First-principles data

With TM, we obtain for Sn2Si5C4Ge3 in R3m an electronic density of states near the Fermi level (within about 0.4 eV) of 0.188 states/eV per atom. Calculations on CB4Cl6O in R3m (under 0.5 GPa) with rev-vdW-DF2 yield an average electron effective mass of 3.03 mₑ. Calculations on ordered TaW0.8Mo0.2 in P4/mmm (uniaxial strain ∥ [110]: -1.5%) with PET-MAD-S 1.6 (machine-learned potential) yield an elastic strain energy of 2.205 meV/atom and a tension-positive uniaxial stress of -2.677 GPa. With PBEsol, we obtain for Ir7Al3 in C2/m (biaxially strained by -1% in the (010) plane) an electronic density of states near the Fermi level (within about 0.2 eV) of 0.497 states/eV per atom, an elastic strain energy of 3.900 meV/atom and an average in-plane stress (tensile positive) of -4.734 GPa. With r2SCAN, we obtain for Pd3Mg7 in Im-3m (remark: doubtful) an electronic density of states near the Fermi level (within about 0.4 eV) of 0.345 states/eV per atom. When CsI3 (Pnma) is measured, the band gap is 1.79 eV (single crystal). Calculations on CsI3 in R-3m with HSE06 yield a calculated lowest direct bandgap of 3.155 eV and a harmonic average of the effective mass of holes over crystal directions of 1.679 mₑ. With PBEsol, we obtain for Pd2Pb in P63/mmc (biaxially strained by +1% in the (0001) plane) (remark: doubtful: the average over energy may be far from the value at the Fermi level itself, and can even change the other way) an electronic density of states near the Fermi level (within about 0.2 eV) of 0.487 states/eV per atom. Calculations on Zr3S2Se2Te2 in P-3m1 ((0001) in-plane biaxial strain of +2%, no out-of-plane cell relaxation) with r²SCAN+D3(BJ) yield an elastic strain energy of 7.224 meV/atom and an average in-plane stress (tensile positive) of 2.305 GPa. Calculations on V3GaN in Cmcm with PBEsol+DMFT yield a largest lasting magnetic moment of any d shell in the paramagnetic regime of 0.248 Bohr magnetons, a max. d-shell μ_inst of 1.867 Bohr magnetons and a quasiparticle mass enhancement of 1.367. With AM05, we obtain for D022 Pd3In (uniaxial strain ∥ [100]: -3%) a calculated energy gap of 0.00 eV. With MACE-MPA-0 (machine-learned potential), we obtain for LaGdGeN2O2 in P3m1 a lowest optical phonon frequency at Γ (imaginary shown as negative) of 83.13 cm-1. Calculations on ordered Cd0.2Zn0.8S0.4Se0.6 in Imm2 with MS1 yield a calculated energy gap of 1.67 eV. Calculations on MgInF5 in Immm with PBEsol (remark: doubtful) yield a mean nearest-neighbour distance of 1.956 angstrom and a mean bond length between the In site and its 4 nearest neighbours of 2.102 angstrom. Calculations on CsPrS2 in R-3m with HSE06 yield a net spin moment of 0.50 μB per atom. Calculations on PdPt2AgO6 in Cmmm with WC yield an electronic density of states near the Fermi level (within about 0.2 eV) of 0.376 states/eV per atom. Calculations on hcp lutetium (uniaxial strain ∥ [11-20]: -0.75%) with vdW-DF2 yield a lowest optical phonon frequency at Γ (imaginary shown as negative) of 66.53 cm-1. Experimentally, unstrained HgO (Pnma) has a band gap of 1.9 eV (powder). Calculations on orthorhombic mercuric oxide ((010) in-plane biaxial strain of -2.4%, no out-of-plane cell relaxation) with ωB97X yield a calculated energy gap of 7.26 eV. With r2SCAN, we obtain for cobalt phosphoselenide in P21/c (under 3 GPa) a calculated energy gap of 0.26 eV. Calculations on AgGaS2 in R-3m (+2.25% shear strain between [11-20] and [1-100]) with optB88-vdW (remark: doubtful) yield a harmonic average of the effective mass of holes over crystal directions of 0.602 mₑ. Experiment gives HgWO4 (C2/c) a volume of 13.47 Å³/atom (295 K, diffraction). With HSE06, we obtain for mercury tungstate in I41/a a volume of 13.2 Å³/atom. With HISS, we obtain for NaCaTlSi in F-43m a calculated energy gap of 0.35 eV. Calculations on Co2FeSi in P42/mmc with BEEF-vdW yield a volume of 11.1 Å³/atom. Calculations on HgZn4S2Te3 in R3m with WC (remark: doubtful: it includes the strain energy of another functional's geometry) yield an enthalpy of formation of -0.39 eV per atom. Calculations on Mg3LiAg2 in P4/mmm with PBEsol yield an enthalpy of formation of -0.20 eV per atom.